Simulation summary

In the lab, NpSe (Fm-3m) shows an ordered moment of 1.3 μB (for Np). With OFR2, we obtain for NpSe (Fm-3m) a density of states within about 0.2 eV of the Fermi level of 2.108 states/eV per atom, a mean Fermi velocity of 1.476 10⁵ m/s, a spin polarisation near the Fermi level of 70.07 % and a largest spin moment on one atom of 3.903 μB.
With r2SCAN+rVV10, we obtain for YFe2NiGa4 (R-3m) a net magnetic moment of 0.62 μB per atom.
Calculations on ordered Sn0.625Ge0.375O (P4mm) (-0.75% biaxial strain in the (001) plane) with r2SCAN (remark: doubtful: the gap is so narrow that the bands may be inverted) yield a mean electron effective mass of 0.26 electron masses.
With PBEsol, we obtain for C12H8AuN5O3 (C2) a computed smallest direct gap of 1.166 eV.
Calculations on ordered MnIn0.5Al0.5 (P4/mmm) with LDA (remark: doubtful: it includes the strain energy of another functional's geometry) yield a formation energy of 0.02 eV per atom.
Calculations on Au4CrTa7 (I4mm) with HSE06 yield a volume of 17.2 Å³ per atom.
With r2SCAN+rVV10, we obtain for In2Ni3Sn3 (R-3m) a formation energy of 0.28 eV per atom.
Calculations on GeMg4O5 (I4/mmm) (at 20 GPa) with HLE17 yield a median energy of the optical transitions of 4.359 eV.
Calculations on BSc3Al3Sb7 (R3m) with SevenNet-l3i5 (machine-learned potential) (remark: without LO-TO splitting) yield a highest zone-center phonon frequency of 443 cm⁻¹.
With BEEF-vdW, we obtain for In2Se (P6_3/mmc) (at 4 GPa) a density of states within about 0.2 eV of the Fermi level of 0.386 states/eV per atom.
With r2SCAN+D3(BJ), we obtain for C4H8N2O2Se (P-1) (-1.5% uniaxial strain along [010]) (remark: doubtful) a mean electron effective mass of 3.79 electron masses.
With PET-OMAD-S (machine-learned potential), we obtain for AgIn (Pm-3m) a volume of 20.1 Å³ per atom.